Simulation summary

r²SCAN gives Pt6HfY in P4/mmm a V/N of 16.6 Å3/atom.
TASK gives IrRuLu2 in Fm-3m an electronic density of states near the Fermi level (within about 0.2 eV) of 0.378 states/eV per atom and an average Fermi velocity of 9.326 10⁵ m/s.
r²SCAN gives NbPbCaNaO6 in F-43m an average electron effective mass of 0.30 mₑ.
HSE predicts that Cu2HgPbS3Se in P1 (P1 order with 67% unlike pairs) has an electronic density of states near the Fermi level (within about 0.4 eV) of 0.164 states/eV per atom.
rev-vdW-DF2 gives boron nitride in Fmm2 a directional harmonic mean hole mass ⟨1/mh*⟩⁻¹ of 0.927 mₑ.
r²SCAN gives Sc2SnTe in I-42d (remark: doubtful) an average electron effective mass of 2.45 mₑ.
HISS predicts that CoPt2Ni8 in C2/m (+0.5% biaxial strain in the (010) plane) has a calculated bandgap energy of 0.00 eV.
GGA-PBEsol gives PbSrBaF6 in Imm2 (-1% uniaxial strain along [100]) a strain energy of 0.454 meV atom⁻¹ and an axial stress under uniaxial loading (tensile positive) of -0.706 GPa.
GGA-PBEsol predicts that Mg2AsN3 in Cmc2_1 (+2.25% shear strain between [100] and [001]) has a threshold energy for strong absorption (10 per micrometer) of 3.951 eV, a reflectance at 589 nm of 16.70 %, a RI at 589 nm of 2.382, an optical extinction coefficient at a wavelength of 589 nm of 0.000, a RI at 193 nm of 2.195 and an optical extinction coefficient at a wavelength of 193 nm of 1.349.
WC predicts that SrCuSCl in P4/nmm (remark: doubtful: it includes the strain energy of another functional's geometry) has a formation enthalpy of -1.41 eV/atom.
GGA-PBEsol gives antifluorite lithia a V/N of 8.0 Å3/atom. When it is measured, the volume is 8.23 Å³/atom (diffraction).
GGA-PBEsol gives Sr2RuSe4 in I4/mmm an electronic density of states near the Fermi level (within about 0.2 eV) of 0.810 states/eV per atom.